First-principles data

Compound, Space group, System, Functional, Remark, Cell volume per atom [Å3/atom], expt.
In3Ga3NAs5, Pm, +0.8% uniaxial strain along [001], LDA, -, 22.6, -
Ga2SbF, R-3m, -, PET-MAD-S 1.6 (machine-learned potential), -, 18.3, -
CoI2, C2/m, -, vdW-DF-C09, doubtful, 26.4, -
Sn4CuAu3, "P2/m, No. 10", +1.5% axial strain in the [001] direction, r2SCAN, -, 22.0, -
MoTi2N3, "P-3m1, No. 164", at 4.5 GPa, SevenNet-0 (machine-learned potential), -, 9.6, -
CdEuO2, "P6322, No. 182", -, PBE+U, -, 18.7, -
Ti4LaBa2LiO12, "I4/mmm, No. 139", -, SevenNet-l3i5 (machine-learned potential), -, 12.5, -
Co2RhTa, "P4/mmm, No. 123", -0.75% isotropic strain within the (100) plane, PBEsol, -, 12.4, -
aluminum tantalate (AlTaO4), "Cmc21, No. 36", -, PET-OMat-S (machine-learned potential), -, 12.2, AlTaO4 (C2/m): volume 11.73 Å³/atom (diffraction)
Ga2Ca, "P63/mmc, No. 194", -, PET-MAD-S 1.6 (machine-learned potential), -, 21.2, -
Bi2AgMg4Sb3, "Pm, No. 6", -, PET-OMAD-S (machine-learned potential), -, 27.5, -
Ti2ZrBa3O9, "Amm2, No. 38", -, r2SCAN, -, 13.5, -
TiPbSr2O6, "P4mm, No. 99", -, PBEsol, -, 14.0, -
tellurium (Te), "Pbam, No. 55", at 4 GPa, r2SCAN, -, 30.4, Te (P3121) at ambient pressure: volume 34.00 Å³/atom (diffraction)
AuLaO2, "R-3m, No. 166", -, PET-OMAD-S (machine-learned potential), -, 18.9, -
SnPbCu2S5, "P3m1, No. 156", at 2 GPa, LDA, -, 17.6, -